B5N3PAs (#44), +4.5% biaxial strain parallel to (100), zero out-of-plane strain / HSE06 / calculated electronic band gap 1.1 eV
Cd2ZnO3 (Cc) / SevenNet-0 (machine-learned potential) / Voigt–Reuss–Hill shear modulus 24.59 GPa / VRH-averaged elastic modulus E 68.41 GPa / Hill-averaged Poisson ratio 0.391 / speed of sound (longitudinal, polycrystalline) 4.745 km s⁻¹ / S-wave velocity of the polycrystalline material 2.008 km s⁻¹ / Debye characteristic temperature from elastic data 272.0 K
gallium oxide (#60), +2% biaxial strain parallel to (100), zero out-of-plane strain / DD-r2SCANH / calculated E_g (direct) 4.977 eV; vs expt.: unstrained Ga2O3 (β, C2/m): smallest direct gap = 4.9 eV (ARPES)
ordered VMo0.25W0.75 (#69) / HSE06 / enthalpy of formation -0.1 eV/atom
PbGe2Si2 (#160), cell parameters taken from SnGe2Si2 / SevenNet-l3i5 (machine-learned potential) / min. optical phonon freq. at Γ (imag. as negative) 25.87 cm-1
La6N4SeS (#12) / r2SCAN / atomic volume 21 Å³/atom
Ga2Se2S (#8) / r2SCAN+rVV10 / enthalpy of formation -0.7 eV/atom
BaPtSn3 (#107) / optB86b-vdW / atomic volume 27 Å³/atom
GeBi2SeTe3 (#160), +3.6% biaxial strain parallel to (11-20), zero out-of-plane strain / rVV10 / E(ε) − E(0) 18.49 meV/atom / average in-plane normal stress (+ tensile, − compressive) 2.238 GPa
SrScCuTe3 (#11) / r2SCAN / atomic volume 29 Å³/atom
Hg2ZnSSe2 (P3m1) / HISS / calculated electronic band gap 0.7 eV
Ba3BeN2Se (P4/mmm) / LDA / atomic volume 24 Å³/atom
orthorhombic lanthanum gallate / r2SCAN+D4 (remark: without LO-TO splitting) / maximum zone-center phonon frequency (no LO-TO splitting) 717 cm-1
Zn5SSe3Te (#160) / r2SCAN+rVV10 / reciprocal of the direction-averaged inverse hole effective mass 0.315 m_e
In4As2PSb (I-4), +1% biaxial strain in the (001) plane / r2SCAN / atomic volume 30 Å³/atom
Ti3Pt2Au (P4/mmm) / PBEsol+SOC / average DOS within approximately ±0.2 eV of the Fermi level 1.218 states/eV per atom
LiInP (P-3m1) / PBEsol / atomic volume 21 Å³/atom
SrAuBi (#109) / HSE06 / average DOS within approximately ±0.2 eV of the Fermi level 0.247 states/eV per atom
Ta3TiV2C6 (#99) / PET-OMat-S (machine-learned potential) / bulk modulus 292 GPa
BaZnGa2Al (I-4m2), -1% uniaxial strain along [001] / HSE06 (remark: without LO-TO splitting) / maximum zone-center phonon frequency (no LO-TO splitting) 252 cm-1
CaCo2O6 (#162), +2.25% strain along the [11-20] axis, no transverse cell relaxation / PBEsol (remark: without LO-TO splitting) / maximum zone-center phonon frequency (no LO-TO splitting) 660 cm-1
tetragonal copper cadmium germanium selenide / r2SCAN+D3(BJ)-ATM / atomic volume 23 Å³/atom
CdN6 (C2), +2.4% uniaxial strain along [100] / PBEsol / calculated E_g (direct) 2.453 eV
tin antimonide (#160), cell parameters taken from BiSb / PBEsol / mean nearest-neighbour (NN) spacing 3.042 angstrom / average distance from the Sn site to its 3 nearest neighbors 3.042 angstrom
SrAgSb (#186), cell parameters taken from CaAgSb / LAK / calculated E_g (direct) 0.915 eV
lithium peroxide (#187) / PBEsol / calculated electronic band gap 1.6 eV; vs expt.: LiO (P63/mmc): optical gap = 3.0 eV (powder, 295 K, UV/Vis diffuse reflectance)
In5P4Sb (I-4m2) / r2SCAN / min. optical phonon freq. at Γ (imag. as negative) 39.45 cm-1
ordered Zr2In0.5Ga0.5 (#97) / PBEsol (remark: without LO-TO splitting) / maximum zone-center phonon frequency (no LO-TO splitting) 242 cm-1
TiCo2Ga (#225), under biaxial strain of +4.5% in the (001) plane / PBEsol+DMFT / max. long-lived d moment (PM state) 0.377 μ_B / largest equal-time local magnetic moment of any d shell 1.581 μ_B / quasi-particle mass in units of the bare band mass 1.792
ordered Mg0.8Zn0.2Se (#160), under uniaxial strain of +3% in the [1-100] direction / PBEsol / min. optical phonon freq. at Γ (imag. as negative) 30.21 cm-1
TiTa2Pt (Ama2) / PET-OMAD-S (machine-learned potential) / bulk modulus 200 GPa
NaY2AgSe4 (#10), 1 GPa / r2SCAN / static dielectric constant ε_0 19